Task: estimate the r2SCAN+rVV10 result for Co1 Fe2 Ta2 V1 in C2/m, #12 (remark: doubtful).
Answer: total magnetic moment per atom 0.84 Bohr magnetons per atom

Q: What does DFT (PBEsol) give for Au1 Ga1 La1 Zn2 in I$\bar{4}$m2, #119?
A: The bulk modulus is 89 GPa.

Task: estimate the DFT (r2SCAN) result for Al2 Cs2 P2 S1 in C2/m, #12.
Answer: minimum optical phonon frequency ω$_{min}$ at the Γ point (imaginary modes negative) 51.18 cm⁻¹, orientationally averaged electronic relative permittivity ε$_{r}$,∞ 5.185 and mean long-wavelength refractive index 2.277

Q: What does DFT (r2SCAN) give for Mo1 Ta5 in Cmmm, #65?
A: The N(E) within ~0.4 eV of E$_{F}$ is 1.111 states/eV per atom and the highest Gamma-point phonon wavenumber of the calculated cell is 194.4 cm⁻¹.

Q: What does AM05+U give for Hg1 S3 Zn2 in R3m, #160?
A: The harmonic mean of the directional hole effective masses is 0.391 m₀.

Task: estimate the PET-OMat-S (machine-learned potential) result for Ge2 N2 O1 in Cmc2$_{1}$, #36 (+0.8% (001) biaxial strain).
Answer: average volume per atom 14.5 Å3/atom
When unstrained Ge2 N2 O1 (Cmc21) is measured, the volume is 13.68 Å³/atom (diffraction).

Q: What does DFT (PBEsol) give for Al4 As1 P3 in P$\bar{4}$m2, #115 (+0.8% strain applied along the [100] axis)?
A: The average volume per atom is 21.2 Å3/atom.

Q: What does AM05 give for Ba1 P2 Ti2 in I4/mmm, #139?
A: The formation enthalpy is -1.08 eV atom⁻¹.

Q: What does hybrid DFT (HSE06) give for Ag3 Rb3 Sb2 in R$\bar{3}$m, #166 (remark: doubtful: it includes the strain energy of another functional's geometry)?
A: The formation enthalpy is -0.40 eV atom⁻¹.

Task: estimate the SOGGA11 result for InBiO4 in P2/c (+3% biaxial strain in the (001) plane).
Answer: minimum optical phonon frequency ω$_{min}$ at the Γ point (imaginary modes negative) 92.61 cm⁻¹

Q: What does AM05 give for Zn5Hg3S8 in P3m1?
A: The m$_{e}$* is 0.10 m₀.

Q: What does rVV10 give for Cl6 Cu2 Sn1 in R$\bar{3}$, #148?
A: The formation enthalpy is -0.89 eV atom⁻¹.